Zn2HgSTe2 (Imm2) by DFT-PBEsol (remark: doubtful: the gap is so narrow that the bands may be inverted) => electron band mass 0.04 m_e
Ga7InSb8 (F-43m) by DFT-HSE06 => hole effective mass (harmonic mean over directions) 0.077 m_e, energy relative to the composition-weighted average of InSb and GaSb in their F-43m forms 10.40 meV/atom
Ge4ScV4Zr3 (I4mm) by DFT (LDA) => calculated band gap E_g 0.00 eV
AuCoNi (I4mm) by DFT-r2SCAN => electronic DOS in a window of about ±0.2 eV centered on the Fermi energy 0.778 states/eV per atom, average band velocity magnitude at E_F 3.250 10⁵ m/s, electron spin polarization in an energy window around E_F -68.88 %, maximum local spin moment 2.064 μB
Sn5Se6 (C2/m) by DFT-PBEsol => volume per atom 26.8 A^3/atom
TaW5 (Cmmm), -1.2% uniaxial strain along [001] by HISS => volume per atom 15.9 A^3/atom
stannite CdCu2SiTe4 (I-42m), +1.5% biaxial strain in the (001) plane, other dimensions held by DFT-HSE06 => average nearest-neighbour interatomic distance 2.613 Å, shortest center-to-vertex distance in the Si coordination polyhedron 2.555 Å, largest Si–ligand distance in the first coordination shell 2.555 Å
Mg3S2Se4Zn3 (Cm) by DFT-PBEsol => electron band mass 0.16 m_e
IrTa2W2 (I4/mmm) by DFT-r2SCAN => formation enthalpy -0.24 eV/atom
AgAuCs2Te2 (P-6m2), +1% uniaxial strain along [0001] by MS2 => calculated band gap E_g 0.00 eV
Ag2CdS4Zr (I-42m), -1.5% biaxial strain in the (100) plane, other dimensions held by PET-MAD-S 1.6 (machine-learned potential) (remark: without LO-TO splitting) => ω_max(Γ) 372 cm⁻¹
Pb4S3Se2Sn (Imm2) by PET-OMAD-S (machine-learned potential) => formation enthalpy -0.52 eV/atom
Co2Nb (Immm) by RPA@PBEsol (remark: doubtful: it includes the strain energy of another functional's geometry) => formation enthalpy 0.05 eV/atom [measured: Co2Nb (Fd-3m): formation enthalpy = -13.7 kcal/mol, or -0.198 eV/atom (298 K)]
CoInNi2Sb (P3m1) by PET-OMat-S (machine-learned potential) => formation enthalpy -0.02 eV/atom
HfSSe (P3m1), on the lattice of MoSSe by HISS+SOC => calculated band gap E_g 0.00 eV
Cd2La (P6/mmm) by WC => electronic DOS in a window of about ±0.4 eV centered on the Fermi energy 0.790 states/eV per atom
Al3V4 (I4/mmm) by DFT-PBEsol (remark: without LO-TO splitting) => ω_max(Γ) 382 cm⁻¹
CdCsF6Y (P312), on the lattice of RbCdYF6 by DFT-PBEsol => ε(0) 6.5
N2VZn (R-3m) by PET-OMAD-S (machine-learned potential) => elastic stiffness c44 29.18 GPa, polycrystalline Poisson's ratio ν (Hill average) 0.362, aggregate compressional wave velocity V_P 7.195 km/s, polycrystalline shear wave velocity 3.344 km/s, Debye temperature from elastic constants 537.1 K
F6PTl (R-3m), +1.6% biaxial strain in the (0001) plane by DFT-r2SCAN (remark: doubtful: two programs disagree under PBEsol) => volume per atom 15.1 A^3/atom [measured: unstrained F6PTl (Pa-3): volume = 15.64 Å³/atom (diffraction)]
LiFeTi2O6 (R3) by DFT-PBEsol (remark: not the ground state; without LO-TO splitting) => ω_max(Γ) 710 cm⁻¹
HgMgTe2 (C2/m) by SG4 => volume per atom 27.8 A^3/atom
MgO6Pt3 (Cmmm) by DFT-PBEsol => formation enthalpy -1.05 eV/atom
CaBi2O6 (P-31m) by MGGAC => electron band mass 0.39 m_e